Computed values

| crystal | symmetry | case | experiment | theory | remark | result |
|---|---|---|---|---|---|---|
| MnZnSb2O7 | C2 | -1.6% uniaxial strain along [010] | - | r2SCAN | - | magnetization M 0.5 Bohr magnetons per atom |
| ScB$_{4}$N$_{5}$ | R3m | - | - | PBEsol | - | ρ$_{calc}$ 3.674 g cm⁻³; mean nearest-neighbour (NN) spacing 1.601 Å; a-axis length 2.676 Å; unit-cell parameter c 34.59 Å; mean Sc-site bond distance (CN = 4) 1.977 Å |
| LiScO$_{2}$ | Pnma | - | - | SevenNet-0 (machine-learned potential) | - | minimum optical phonon frequency ω$_{min}$ at the Γ point (imaginary modes negative) 101.1 cm⁻¹ |
| InTaCl$_{8}$ | P2 | +1.5% biaxial strain in the (010) plane | - | PET-OMat-S+D3(BJ) (machine-learned potential) | - | mean atomic volume 28 Å3/atom |
| B2 YZn | Pm-3m | - | volume = 22.56 Å³/atom (diffraction) | PBEsol | - | mean atomic volume 22 Å3/atom |
| ordered Mg$_{0.125}$Cd$_{0.375}$Zn$_{0.5}$O | P3m1 | - | - | MACE-MPA-0 (machine-learned potential) | - | B$_{0}$ 104 GPa |
| NiAg$_{3}$ | P4/mmm | - | - | LDA | - | Fermi velocity averaged over the Fermi surface 5.637 10⁵ m/s |
| HfTa3C2N2 | P3m1 | -1.6% uniaxial strain along [0001] | - | PBE | - | theoretical band-gap energy 0.0 eV |
| CrSi2 | P6422 | - | highest zone-centre phonon = 456 cm⁻¹ (single crystal, 295 K, circularly polarised Raman) | PBEsol | without LO-TO splitting | maximum zone-center phonon frequency (no LO-TO splitting) 483 cm⁻¹ |
| CaTiO3 | Pm-3m | on the lattice of SrTiO3 | unstrained CaTiO3 (Pnma): bulk modulus = 176 GPa | PET-MAD-S 1.6 (machine-learned potential) | - | B$_{0}$ 156 GPa |
| rutile SnO$_{2}$ | P4$_{2}$/mnm | started as rutile | volume = 11.91 Å³/atom (diffraction) | rigid-ion Morse (force field) | - | mean atomic volume 12 Å3/atom |
| ordered In$_{0.25}$Ga$_{0.5}$Sc$_{0.25}$N | P$\bar{4}$2m | +2% uniaxial strain along [100], other dimensions held | - | PBEsol | - | total energy per atom referenced to zero strain 3.069 meV atom⁻¹; σ (uniaxial, tension positive) 3.972 GPa |
| ordered W$_{0.5}$Mo$_{0.5}$SeTe | P3m1 | at 1.5 GPa | - | MACE-MPA-0+D3(BJ) (machine-learned potential) | - | mean atomic volume 22 Å3/atom |
| InGaP2 | Pmn21 | - | - | LDA | - | ρ$_{calc}$ 4.651 g cm⁻³; mean nearest-neighbour (NN) spacing 2.377 Å; a-axis length 3.944 Å; b-axis length 6.879 Å; unit-cell parameter c 6.488 Å; mean P-site bond distance (CN = 4) 2.430 Å |
| SrPbZr$_{2}$O$_{6}$ | Pmm2 | - | - | LDA | doubtful: it includes the strain energy of another functional's geometry | formation energy per atom -3.3 eV/atom |
| IrRhCo2 | P2/m | - | - | WC | doubtful | Fermi velocity averaged over the Fermi surface 2.343 10⁵ m/s |